crystal & symmetry & system & observed & functional & remark & result \\
\hline
Cs2SnCl6 (cesium hexachlorostannate(IV)) & No. 139 & - & - & DFT (PBE) & - & electron effective mass 0.68 electron masses \\
Cu2NiRu & No. 123 & - & - & DFT (PBEsol) & - & density of states within about 0.2 eV of the Fermi level 1.406 states/eV per atom; mean Fermi velocity 2.092 10⁵ m/s; spin polarisation near the Fermi level -44.61 %; largest spin moment on one atom 0.672 μB; Drude plasma energy (mean over directions) 4.677 eV; Drude plasma energy (in the basal plane) 4.798 eV \\
NiSe (nickel(II) selenide) & No. 131 & - & - & PET-OMat-S (machine-learned potential) & - & lowest optical phonon at the zone centre (negative if imaginary) 129.3 cm⁻¹ \\
InO3Sc & No. 156 & - & - & SevenNet-l3i5 (machine-learned potential) & - & bulk modulus 121 GPa \\
Cu2MnNi2 & No. 139 & - & - & PET-OMat-S (machine-learned potential) & without LO-TO splitting & highest zone-center phonon 271 cm⁻¹ \\
Cu2CoSnSe4 (copper cobalt tin selenide) & No. 5 & - & - & DFT (PBEsol) & - & magnetic moment 0.00 μB per atom \\
In2MnSnTe4 & I-42m & - & - & DFT (PBEsol) & - & volume 29.1 Å³ per atom \\
TaVNb2S8 & - & sheet, -2.4% biaxial strain in its plane & - & CHGNet 0.3.0 (machine-learned potential) & - & energy relative to the unstrained cell 6.966 meV/atom; mean in-plane stress, positive in tension -1.607 N/m \\
CuNi & No. 12 & +2.4% uniaxial strain along [010] & - & r2SCAN meta-GGA & doubtful & density of states within about 0.2 eV of the Fermi level 1.039 states/eV per atom \\
Ga3InSe4 & No. 156 & -0.5% biaxial strain in the (0001) plane & - & r2SCAN meta-GGA & - & hole mass (harmonic mean over directions) 0.256 m_e \\
CsCl-type ruthenium aluminide & - & -1.2% uniaxial strain along [110] & unstrained RuAl (CsCl type (B2), Pm-3m): density 7.87 g/cm³ (theoretical density) & DFT (PBE) & - & density 7.890 g/cm³; mean distance to the nearest neighbour 2.585 Å; shortest distance from Ru to its first shell of neighbours 2.585 Å; longest distance from Ru to its first shell of neighbours 2.608 Å; mean transverse strain 0.328 % \\
Ba2FeNbO6 (BFN) & No. 123 & - & - & DFT-LDA & not the ground state & magnetic moment 0.37 μB per atom \\
zinc-blende AlP & F-43m & +1.6% biaxial strain in the (001) plane & unstrained AlP (cubic, F-43m): density 2.4 g/cm³ (300 K) & DFT (PBE) & - & density 2.264 g/cm³; mean distance to the nearest neighbour 2.400 Å; shortest distance from Al to its first shell of neighbours 2.400 Å; longest distance from Al to its first shell of neighbours 2.400 Å; strain normal to the (001) plane -1.592 % \\
Al4Mo6Nb5Ta & No. 5 & -1.2% biaxial strain in the (001) plane & - & vdW-DF & doubtful & density of states within about 0.4 eV of the Fermi level 0.846 states/eV per atom \\
cubic scandium trifluoride & - & - & - & GW (G₀W₀@PBE) & - & calculated smallest direct gap 11.41 eV \\
MgZn3O4 & Cc & -1% biaxial strain in the (001) plane & MgZn3O4 (alloy, P63mc): band gap 3.83 eV (film, optical absorption) & DFT-LDA & - & calculated smallest direct gap 1.308 eV \\